First-principles data

According to HSE, monoclinic Ag<sub>2</sub>Lu<sub>2</sub>CaS<sub>5</sub> [C2/m, monoclinic] has a calculated minimum direct band gap of 3.19 eV.

According to r²SCAN, hexagonal FeRbO<sub>2</sub> [P6<sub>3</sub>/mmc, hexagonal] has a maximum local moment m<sub>max</sub> of 3.45 μB, a μ<sub>0M</sub> of 0.00 T and an E(lowest non-FM order) − E(FM) of -541 meV per magnetic atom. Experiment gives FeRbO2 (Pbca) an ordered moment of 3.925 μB (for Fe, neutron powder diffraction).

At the vdW-DF-cx level, trigonal PaBa<sub>2</sub>N<sub>2</sub> [P-3m1, trigonal] shows a calculated bandgap of 0.00 eV.

According to r²SCAN, rhombohedral AuPSe [R-3, rhombohedral] has an average volume per atom of 25.3 Å³ per atom.

According to r²SCAN+rVV10, orthorhombic CuRbO [Cmcm, orthorhombic] has a ΔH<sub>f</sub> of -1.06 eV/atom.

According to GGA-PBEsol, monoclinic CuSe<sub>2</sub>O<sub>5</sub> [C2/c, monoclinic] has a dominant hopping parameter t for the frontier d bands of 0.164 eV, an energy spread of the frontier d-orbital levels of 0.00 eV, a bandwidth W of the frontier d band of 0.86 eV and a dimensionality of the network of ions linked by large transfer integrals of 1.

According to isotropic Eliashberg theory in PBEsol, trigonal CaSr<sub>2</sub> [P-3m1, trigonal] has a superconducting transition temperature from isotropic Eliashberg theory of 0.0 K.

At the spin-polarised G₀W₀@r²SCAN level, KNiO2 [C2/m] (start: r²SCAN) shows a lowest empty d level relative to the conduction band minimum (G0W0 on top of r²SCAN) of 0.00 eV.

According to r²SCAN, AlHf<sub>3</sub>C<sub>2</sub> MAX phase has a magnetic moment of 0.00 μB/atom.

According to r²SCAN+rVV10, tetragonal Be<sub>4</sub>As<sub>2</sub>Te [I-4m2, tetragonal] has an average volume per atom of 16.8 Å³ per atom.

At the GGA-PBE level, orthorhombic MgYbSi [Pnma, orthorhombic] shows a magnetic moment of 0.00 μB/atom.

At the r²SCAN+rVV10 level, LiSi [I41/a] shows a ΔH<sub>f</sub> of -0.21 eV/atom. When it is measured, the formation enthalpy is -36.61 kJ/mol (powder, 298 K).

At the r²SCAN fit to orders, mean field level, tetragonal Mn<sub>2</sub>NaAsSe [I4mm, tetragonal] (transition: Néel) shows a mean-field Néel temperature T_N from energy mapping of 1571 K.

According to r²SCAN, Co2Pt4Ga [C2/m] has a ρ of 16.29 g/cc, a ΔE vs. competing phases of 48 meV per atom, a cohesive energy of 5.28 eV/atom and a DOS(E<sub>F</sub>) of 0.47 per eV per atom.

At the r²SCAN level, TaVW2 [Fm-3m] shows an incompressibility of 255 GPa.

According to r²SCAN, monoclinic Ag<sub>4</sub>P<sub>2</sub>O<sub>7</sub> [C2, monoclinic] has an average volume per atom of 13.9 Å³ per atom.

At the GGA-PBE level, K₂TiP₂ [Ibam, no. 72] shows a calculated minimum direct band gap of 0.46 eV.

According to r²SCAN, tetragonal TlRbO<sub>2</sub> [I-42d, tetragonal] has a calculated bandgap of 0.90 eV.

According to GGA-PBE, rhombohedral Ru<sub>5</sub>Ta<sub>3</sub>Ti<sub>2</sub> [R-3m, rhombohedral] has a magnetic moment of 0.00 μB/atom.

According to DD-r²SCANH with spin-orbit coupling, Cs2LiAlF6 [Fm-3m] has a calculated bandgap of 12.48 eV.

According to r²SCAN, D4-ordered AgSbTe<sub>2</sub> has a ρ of 7.08 g/cc, a ΔE vs. competing phases of 18 meV per atom, a cohesive energy of 2.58 eV/atom and a DOS(E<sub>F</sub>) of 0.18 per eV per atom. Experimentally, AgSbTe2 (Fm-3m) has a density of 7.12 g/cm³ (composition possibly Ag19Sb29Te52).

At the GGA-PBE level, La3Mn2Ta2O12 [P1] shows an average volume per atom of 13.5 Å³ per atom.

At the r²SCAN+rVV10 level, trigonal Sr<sub>2</sub>RaI<sub>6</sub> [P-31m, trigonal] shows an average volume per atom of 48.6 Å³ per atom.

At the r²SCAN level, tetragonal AlBe<sub>2</sub>CuSe<sub>4</sub> [I-42m, tetragonal] shows a magnetic moment of 0.00 μB/atom.